Computed values

| formula | space group | case | expt. | functional | remark | result |
|---|---|---|---|---|---|---|
| Sr2HfSe4 | I4/mmm | - | - | SevenNet-l3i5 (machine-learned potential) | - | arithmetic mean of the Voigt and Reuss shear moduli 14.18 GPa; Hill-averaged Young's modulus 38.95 GPa; elastic tensor component C11 97.19 GPa; elastic tensor component C12 22.48 GPa; elastic tensor component C13 32.06 GPa; elastic tensor component C33 95.20 GPa |
| orthorhombic ordered In0.25Al0.75N | Pmm2 | - | - | PET-OMAD-S+D3(BJ) (machine-learned potential) | - | volume per atom 11.4 Å3/atom |
| trigonal Al3As4In3P2 | P3m1 | - | - | MACE-MPA-0 (machine-learned potential) | - | volume per atom 25.3 Å3/atom |
| monoclinic Ba2BiO6Sb | - | - | - | BLYP+D3 | - | calculated E_g 1.35 eV |
| tetragonal ordered K0.5Na0.5GaSi | P4mm | - | - | PET-OMat-S (machine-learned potential) | - | elastic tensor component C44 11.13 GPa; ν (Hill average) 0.302; polycrystalline longitudinal elastic wave velocity v_l 3.809 km s⁻¹; polycrystalline shear wave velocity 2.027 km s⁻¹; Debye characteristic temperature from elastic data 233.4 K |
| MgMoIr2 | P4/mmm | - | - | HSE12s | - | calculated E_g 0.00 eV |
| trigonal ordered Pb2CdSe2.5Te0.5 | P-3m1 | under biaxial strain of +1.5% in the (0001) plane | - | DFT (PBEsol) | - | calculated E_g (direct) 0.254 eV |
| hexagonal NbO2 (niobium oxide) | P63/mmc | - | NbO2 (deformed rutile, I41/a): formation enthalpy = -188.9 kcal/mol (298.15 K, third-law analysis of data at 1177-1361 K, equilibrium with Cr) | HSE06+D3(BJ) | - | formation enthalpy -2.18 eV atom⁻¹ |
| cubic Be4OSe3 | P-43m | - | - | DFT-LDA | - | volume per atom 13.6 Å3/atom |
| monoclinic LaGaSe2 (lanthanum gallium selenide) | P21 | - | - | AM05 | - | formation enthalpy -1.40 eV atom⁻¹ |
| BaAg2Si2 | I4/mmm | +2% biaxial strain in the (110) plane | - | DFT (PBEsol) | - | min. optical phonon freq. at Γ (imag. as negative) 67.23 cm-1 |
| tetragonal intermetallic MgTi2Sn | P4/mmm | - | - | rMS-RPBEl | - | N(E) within ~0.2 eV of E_F 0.952 states/eV per atom; mean Fermi velocity ⟨v_F⟩ 3.192 10⁵ m/s |
| rhombohedral ordered Ga0.25Al0.75N | R3m | at 12 GPa | Ga0.25Al0.75N (alloy, wurtzite, P63mc): band gap = 5.25 eV (film, 300 K, deep-UV photoluminescence) | evGW0@PBEsol | - | calculated E_g 4.27 eV |
| tetragonal Rb2AgIrCl6 (rubidium silver iridium chloride) | I4/m | - | - | PET-MAD-S 1.6 (machine-learned potential) | - | formation enthalpy -1.34 eV atom⁻¹ |
| monoclinic Ca2SnF8 (calcium tin fluoride) | C2/m | [010]–[001] shear strain: +0.75% | - | DFT (r2SCAN) | - | min. optical phonon freq. at Γ (imag. as negative) 109.2 cm-1; average electronic part of the relative permittivity 2.166; directionally averaged long-wavelength refractive index 1.472 |
| Al3P2As | C222 | at 1.5 GPa | - | PET-OMat-S (machine-learned potential) | - | mean κ_lat (T = 300 K) 37.68 W m⁻¹ K⁻¹; orientation-averaged phonon thermal conductivity at 300 K for isotopically pure material 37.68 W m⁻¹ K⁻¹ |
| hexagonal AlCOSc | P63mc | under uniaxial strain of +1.6% in the [1-100] direction | - | hybrid DFT (HSE06) | - | calculated E_g (direct) 3.382 eV |
| anticotunnite GeMg2 | - | - | - | DFT (PBEsol) | - | volume per atom 19.9 Å3/atom |
| trigonal HfRuI6 (hafnium ruthenium iodide) | P-31m | under biaxial strain of -0.75% in the (0001) plane | - | HLE16 | - | calculated E_g (direct) 1.282 eV |
| cubic MgO (magnesium oxide) | Fm-3m | [111] axis strained by +2.25%, remaining dimensions unchanged | - | DFT (r2SCAN) | - | elastic strain energy 5.184 meV per atom; applied uniaxial stress (σ > 0 for tension) 8.388 GPa |
| tetragonal Ag2GePSr | I4mm | - | - | DFT (PBEsol) | - | bulk modulus K 75 GPa |
| Zr2CuGe | P4/mmm | on the lattice of Ti2CuGe | - | hybrid DFT (HSE06) | without LO-TO splitting | top zone-centre optical mode 330 cm-1 |
| trigonal CdGe2SeTe2 | P3m1 | - | - | rVV10 | without LO-TO splitting | top zone-centre optical mode 165 cm-1 |
| NbMo2Se2Te4 | P3m1 | at 4.5 GPa | - | hybrid DFT (HSE06) | - | N(E) within ~0.2 eV of E_F 0.324 states/eV per atom |